Calculated properties

We ran HSE06 on KCuH2 (space group I-42d) and found that its computed maximum bandgap in the neighbourhood of the Fermi energy is 3.501 eV and its computed HOMO-LUMO energy gap ΔE$_{HL}$ is 3.501 eV.
When undoped LaVO4 (monoclinic monazite, P21/c) is measured, the band gap is 3.5 eV (powder). When vanadium-site potassium in tetragonal lanthanum vanadate (space group I4$_1$/amd) (1 in every 6 substituted) is calculated with DD-PBE0 (remark: doubtful), the computed maximum bandgap in the neighbourhood of the Fermi energy is 3.307 eV.
Measurements on undoped Sr2SnO4 (Cmce) find an optical gap of 4.6 eV (roughly, at an unstated temperature, by optical absorption). We ran HSE06 on tin-site cadmium in strontium orthostannate (space group Cmce) (1 in every 4 substituted) and found that its computed maximum bandgap in the neighbourhood of the Fermi energy is 2.852 eV, its computed HOMO-LUMO energy gap ΔE$_{HL}$ is 0.530 eV, its net spin magnetic moment per cell is 2 μ_B and its highest spin magnetic moment among all atomic sites is 0.330 μ_B.
We ran LDA+U on Ta substituting for V in NaVO2F2 (space group P21) (1 in 4) and found that its computed maximum bandgap in the neighbourhood of the Fermi energy is 2.829 eV and its computed HOMO-LUMO energy gap ΔE$_{HL}$ is 2.829 eV.
We ran SCAN0 on a neutral S vacancy (next to 1 Ca, 2 Pb and 3 Sr) in Sr2CaPbS4 (space group P2/m) (32-atom cell) and found that its computed maximum bandgap in the neighbourhood of the Fermi energy is 2.457 eV and its computed HOMO-LUMO energy gap ΔE$_{HL}$ is 2.457 eV.
We ran optB88-vdW on Au substituting for Cd in CdInPS (space group R3m) (1 in 7) and found that its computed maximum bandgap in the neighbourhood of the Fermi energy is 0.495 eV and its computed HOMO-LUMO energy gap ΔE$_{HL}$ is 0.000 eV.
When WMo2S6 (space group Cm) is calculated with LDA, the computed maximum bandgap in the neighbourhood of the Fermi energy is 0.902 eV and the computed HOMO-LUMO energy gap ΔE$_{HL}$ is 0.902 eV.
We ran DD-RSH-CAM on Ga$_2$GeNa$_2$Se$_6$ (space group Fdd2) and found that its computed maximum bandgap in the neighbourhood of the Fermi energy is 3.474 eV and its computed HOMO-LUMO energy gap ΔE$_{HL}$ is 3.474 eV.
We ran PBEsol on Br substituting for Ge in pyrite-type GeN2 (space group Pa-3) (1 in 8) and found that its computed maximum bandgap in the neighbourhood of the Fermi energy is 0.691 eV and its computed HOMO-LUMO energy gap ΔE$_{HL}$ is 0.000 eV.
When the neutral scandium vacancy in AlInN$_4$ScY (space group P2/m) (32-atom supercell) is calculated with PBEsol+SOC (remark: doubtful: the moment doesn't fit the electron count, so bands are partly filled on this k-mesh), the computed maximum bandgap in the neighbourhood of the Fermi energy is 1.289 eV and the computed HOMO-LUMO energy gap ΔE$_{HL}$ is 0.000 eV.
We ran DD-PBE0 on a neutral In-on-Ga antisite (site 1 of 2) in InGa3Al2N6 (space group P2) (24-atom cell) and found that its computed maximum bandgap in the neighbourhood of the Fermi energy is 2.993 eV and its computed HOMO-LUMO energy gap ΔE$_{HL}$ is 2.993 eV.
When Al$_3$B$_2$P$_5$ (space group R3m) is calculated with PBEsol, the computed maximum bandgap in the neighbourhood of the Fermi energy is 0.672 eV and the computed HOMO-LUMO energy gap ΔE$_{HL}$ is 0.672 eV.